When copper(I) tetrathiophosphate in Pc is calculated with DFT-LDA, the density of states within about 0.4 eV of the Fermi level is 0.472 states/eV per atom.

We ran revPBE on ordered MnSe0.5Te0.5 in P-6m2 (+1% (11-20) biaxial strain) and found that its largest spin moment on one atom is 4.082 μB.

When GaAlO3 in Cm (+0.75% (100) biaxial strain) is calculated with GGA-PBE, the mean electron effective mass is 0.32 m_e.

When ZrSnS2Se2 in Pm is calculated with PBE+D3(BJ), the volume is 24 Å³/atom.

We ran GGA-PBEsol on WAl3 in I4/mmm and found that its volume is 15 Å³/atom.

We ran r²SCAN+D3(BJ) on Sn5MgO6 in P4mm (+1.5% (001) biaxial strain) and found that its lattice constant a is 3.877 Å, its lattice constant c is 14.03 Å, its density is 5.620 g/cm³, its mean distance to the nearest neighbour is 2.170 Å, its shortest distance from Sn to its first shell of neighbours is 2.215 Å and its longest distance from Sn to its first shell of neighbours is 2.260 Å.

We ran rSCAN on Sb2AlAs3 in P3m1 (remark: doubtful: it includes the strain energy of another functional's geometry) and found that its formation energy is -0.1 eV/atom.

We ran GGA-PBEsol on YScInN3 in C2/m (+0.75% shear strain between [010] and [001]) and found that its calculated band gap is 1.2 eV.

When InCu7O4 in P2/m (uniaxial [001] strain of +2%) is calculated with MACE-MPA-0 (machine-learned potential), the volume is 14 Å³/atom.

When TiTaRe2 in Pmmm (+2% biaxial strain in the (010) plane, other dimensions held) is calculated with revPBE, the calculated band gap is 0.0 eV.

We ran GGA-PBEsol on InAlPSb in P-4m2 and found that its shear modulus (Hill average) is 29.55 GPa, its Young's modulus (Hill average) is 76.13 GPa, its elastic constant C11 is 107.3 GPa, its elastic constant C12 is 27.39 GPa, its elastic constant C13 is 45.97 GPa and its elastic constant C33 is 85.36 GPa.

We ran vdW-DF-cx on bcc elemental cadmium (remark: doubtful) and found that its mean Fermi velocity is 14.74 10⁵ m/s and its energy relative to the hcp structure is 66.12 meV/atom.

We ran DFT-LDA on ordered Ge0.5Si0.5O2 in Cmmm (strained +4.5% in shear between [001] and [010]) and found that its energy relative to the unstrained cell is 8.942 meV/atom and its shear stress is 7.587 GPa.

We ran GGA-PBE on CoPt3Ni2Si3 in P3m1 and found that its spin polarisation near the Fermi level is -46.75 % and its largest spin moment on one atom is 1.874 μB.

When CrVO4-type iron orthovanadate (strained +0.75% in shear between [001] and [010]) is calculated with r2SCAN meta-GGA (remark: not the ground state), the mean distance to the nearest neighbour is 1.755 Å, the shortest distance from V to its first shell of neighbours is 1.668 Å and the longest distance from V to its first shell of neighbours is 1.778 Å.

When B2 MgAg in Pm-3m (at 8 GPa) is calculated with GGA-PBEsol, the volume is 16 Å³/atom. When MgAg (Pm-3m) at ambient pressure is measured, the volume is 16.85 Å³/atom (diffraction).